{"compound": "RuNiAl4", "space_group": "I4/mmm", "system": "-1.5% biaxial strain in the (001) plane", "method": "DFT-PBEsol", "electronic density of states near the Fermi level (within about 0.2 eV) [states/eV per atom]": 0.457, "strain energy E_s [meV/atom]": 6.134, "average in-plane normal stress (+ tensile, − compressive) [GPa]": -4.214}
{"compound": "In2B5P7", "space_group": "R3m, #160", "method": "DFT-PBEsol", "electronic density of states near the Fermi level (within about 0.4 eV) [states/eV per atom]": 0.211}
{"compound": "NbTiN2", "space_group": "P4/mmm, #123", "method": "rVV10", "theoretical bandgap [eV]": 0.0}
{"compound": "Mo", "space_group": "Im-3m", "method": "r2SCAN+rVV10", "electronic density of states near the Fermi level (within about 0.2 eV) [states/eV per atom]": 0.559, "mean carrier speed at the Fermi energy [10⁵ m/s]": 8.374, "direction-averaged Drude plasma frequency [eV]": 8.676, "directionally averaged resistivity–mean free path product [10⁻¹⁶ Ω m²]": 6.239, "observed": "plasma energy = 7.2 eV (295 K, Drude fit); Mo (Im-3m): product of resistivity and mean free path = 7.7 10⁻¹⁶ Ω m² (film, 295 K, by Fuchs' model, Fuchs-Sondheimer fit of resistivity against thickness)"}
{"compound": "GaAlPSb", "space_group": "Pm, #6", "system": "using the AlGaPAs cell parameters", "method": "DFT-PBEsol", "mean nearest-neighbour distance [Å]": 2.343, "average nearest-neighbor distance at the 4-coordinate Sb site [Å]": 2.532}
{"compound": "CdPbSe2", "space_group": "R3m, #160", "method": "DFT-PBEsol", "theoretical bandgap [eV]": 1.0}
{"compound": "PtSnS4", "space_group": "P2/m, #10", "method": "DFT (LDA)", "remark": "doubtful: it includes the strain energy of another functional's geometry", "ΔE_f [eV atom⁻¹]": -0.5}
{"compound": "3R-MoSSe", "method": "optB88-vdW", "remark": "without LO-TO splitting", "top zone-centre optical mode [cm^-1]": 420, "observed": "MoSSe (P3m1): highest zone-centre phonon = 442 cm⁻¹ (film, 1 layer, 10 K, Raman)"}
{"compound": "AlGaCu2O4", "space_group": "C2/m, #12", "method": "DFT (LDA)", "theoretical minimum vertical band gap [eV]": 1.581}
{"compound": "BiPdCuAg", "space_group": "F-43m, #216", "method": "LAK", "cell volume per atom [Å³/atom]": 20}
{"compound": "Pb3Mg3S5Se", "space_group": "P3m1, #156", "method": "DFT-PBEsol", "unit-cell edge length a [Å]": 3.925, "lattice parameter c [Å]": 19.74, "mass density [g cm⁻³]": 5.888, "mean nearest-neighbour distance [Å]": 2.744}
{"compound": "brannerite-type V2ZnO6", "system": "(001) in-plane biaxial strain of -0.8%", "method": "DFT-PBEsol", "strain energy E_s [meV/atom]": 0.902, "average in-plane normal stress (+ tensile, − compressive) [GPa]": -1.578}
{"compound": "ordered Sn0.25Si0.75", "space_group": "P-4m2, #115", "system": "shear strain of +1.8% between the [100] and [001] directions", "method": "DFT-PBE", "strain energy E_s [meV/atom]": 1.357, "shear stress σ_s [GPa]": 1.011}
{"compound": "PbSrZrSnO6", "space_group": "P4/mmm", "system": "at 5 GPa", "method": "DFT-PBEsol", "cell volume per atom [Å³/atom]": 13}
{"compound": "GePbC2", "space_group": "R3m", "method": "rev-vdW-DF2", "cell volume per atom [Å³/atom]": 16}
{"compound": "Li2NaF3", "space_group": "I4/mmm, #139", "method": "DFT-PBEsol", "conduction-band effective mass [m_e]": 0.71}
{"compound": "BaSrZrTiO6", "space_group": "Pmm2", "system": "+1.5% uniaxial strain along [001]", "method": "DFT-HSE06", "theoretical bandgap [eV]": 4.0}
{"compound": "ordered Sb0.5P1.5Ga", "space_group": "Imm2, #44", "system": "under 8 GPa pressure", "method": "PET-MAD-S 1.6 (machine-learned potential)", "cell volume per atom [Å³/atom]": 17}
{"compound": "Hg2ClI", "space_group": "I4mm", "method": "DFT-PBEsol", "ΔE_f [eV atom⁻¹]": -0.5}
{"compound": "ferroelectric LiNbO3", "space_group": "R3c", "system": "+1.6% biaxial strain in the (10-10) plane", "method": "HSE06@PBE", "theoretical bandgap [eV]": 5.3, "observed": "unstrained LiNbO3 (R3c): optical gap = 3.81 eV (optical absorption)"}
{"compound": "CuSrSb", "space_group": "F-43m, #216", "method": "PET-OMat-S (machine-learned potential)", "bulk modulus K [GPa]": 46}
{"compound": "InAl2N3", "space_group": "Cm", "method": "DFT-PBE", "conduction-band effective mass [m_e]": 0.22}
{"compound": "SiC", "space_group": "Pmm2", "system": "-1.2% biaxial strain in the (010) plane", "method": "GFN1-xTB (tight binding)", "electronic density of states near the Fermi level (within about 0.2 eV) [states/eV per atom]": 0.220, "strain energy E_s [meV/atom]": 3.478, "average in-plane normal stress (+ tensile, − compressive) [GPa]": -4.177}
{"compound": "corundum-type Rh2O3", "system": "(0001) in-plane biaxial strain of +1%", "method": "PET-OMat-S (machine-learned potential)", "cell volume per atom [Å³/atom]": 11}
{"compound": "Al7As4Sb3", "space_group": "R3m, #160", "system": "(0001) in-plane biaxial strain of -0.5%", "method": "DFT (LDA)", "hole effective mass m_h* harmonically averaged over directions [m_e]": 0.290, "strain energy E_s [meV/atom]": 0.554, "average in-plane normal stress (+ tensile, − compressive) [GPa]": -0.722}
{"compound": "ordered Mg0.5Zn0.5Se", "space_group": "P-4m2, #115", "method": "DFT-PBE", "cell volume per atom [Å³/atom]": 25}
{"compound": "Al3AgNi3Fe", "space_group": "P4mm, #99", "method": "SCAN", "electronic density of states near the Fermi level (within about 0.2 eV) [states/eV per atom]": 0.555}
{"compound": "ordered CuS0.5Se0.5", "space_group": "P-6m2, #187", "method": "DFT-PBE", "electronic density of states near the Fermi level (within about 0.2 eV) [states/eV per atom]": 0.722, "mean carrier speed at the Fermi energy [10⁵ m/s]": 4.388}
{"compound": "Ga3AlO6", "space_group": "R3", "system": "+2% biaxial strain in the (0001) plane", "method": "HSE06@PBE", "theoretical bandgap [eV]": 4.3, "observed": "Al0.5Ga1.5O3 (alloy, monoclinic beta, C2/m): band gap = 5.15 eV (film, XPS energy loss onset)"}
{"compound": "TaWS3Te", "space_group": "P3m1, #156", "method": "PBE+D3(BJ)", "cell volume per atom [Å³/atom]": 20}
{"compound": "Ba2ZrSnO6", "space_group": "Fm-3m", "system": "+3.6% shear strain between [001] and [110]", "method": "DFT-r2SCAN", "static relative permittivity": 25}
{"compound": "ordered Ge0.1Si0.9", "space_group": "R3m, #160", "system": "(0001) in-plane biaxial strain of -0.75%", "method": "GFN1-xTB (tight binding)", "strain energy E_s [meV/atom]": 1.407, "average in-plane normal stress (+ tensile, − compressive) [GPa]": -1.374}